Computed values

BAlPSb in P3m1, under 4 GPa pressure
functional: GGA-PBEsol
density of states within about 0.4 eV of the Fermi level: 0.105 states/eV per atom

NbTa<sub>2</sub>N<sub>3</sub> in P-62m, (0001) in-plane biaxial strain of -1%
functional: GGA-PBE
density of states within about 0.4 eV of the Fermi level: 0.072 states/eV per atom
energy relative to the unstrained cell: 5.696 meV/atom
mean in-plane stress, positive in tension: -8.000 GPa

ReMo<sub>3</sub>S<sub>8</sub> in Imm2, (010) in-plane biaxial strain of -2%
functional: GFN1-xTB (tight binding)
density of states within about 0.4 eV of the Fermi level: 0.257 states/eV per atom

InAgSe in Pmmm, at 15 GPa
functional: GGA-PBEsol
density of states within about 0.4 eV of the Fermi level: 0.382 states/eV per atom

NiCoLi<sub>2</sub>O<sub>4</sub> in I-4m2
functional: r²SCAN
density of states within about 0.4 eV of the Fermi level: 0.275 states/eV per atom
spin polarisation near the Fermi level: 0.53 %

yavapaiite-type MoBaP<sub>2</sub>O<sub>8</sub>, (001) in-plane biaxial strain of +2%
functional: GGA-PBEsol
remark: doubtful
density of states within about 0.4 eV of the Fermi level: 0.235 states/eV per atom
spin polarisation near the Fermi level: 98.78 %

Co<sub>6</sub>ZrGe<sub>6</sub> in P6/mmm, (0001) in-plane biaxial strain of +3%
functional: LDA
density of states within about 0.4 eV of the Fermi level: 0.762 states/eV per atom
energy relative to the unstrained cell: 24.14 meV/atom
mean in-plane stress, positive in tension: 9.560 GPa

PtSSe in Cm
functional: rev-vdW-DF2
density of states within about 0.4 eV of the Fermi level: 0.150 states/eV per atom

WHfO4 in Pmn21
functional: r²SCAN
remark: doubtful: the average over energy may be far from the value at the Fermi level itself, and can even change the other way
density of states within about 0.4 eV of the Fermi level: 0.338 states/eV per atom

SnW<sub>3</sub>Se<sub>6</sub>Te<sub>2</sub> in P-6m2
functional: r²SCAN
density of states within about 0.4 eV of the Fermi level: 0.236 states/eV per atom

Ru<sub>3</sub>LaBa<sub>2</sub>O<sub>9</sub> in P-3m1
functional: LDA
density of states within about 0.4 eV of the Fermi level: 0.738 states/eV per atom
spin polarisation near the Fermi level: -3.82 %
largest spin moment on one atom: 0.360 μB

barium manganese arsenide in I4/mmm, spins antiparallel between neighbouring (110) planes
functional: GGA-PBE
density of states within about 0.4 eV of the Fermi level: 0.392 states/eV per atom
largest spin moment on one atom: 3.498 μB
energy relative to the ferromagnetic start: -114.1 meV per Mn atom
experiment: BaMn2As2 (tetragonal ThCr2Si2-type, I4/mmm): ordered moment = 3.88 μB (for Mn, 10 K, neutron powder diffraction)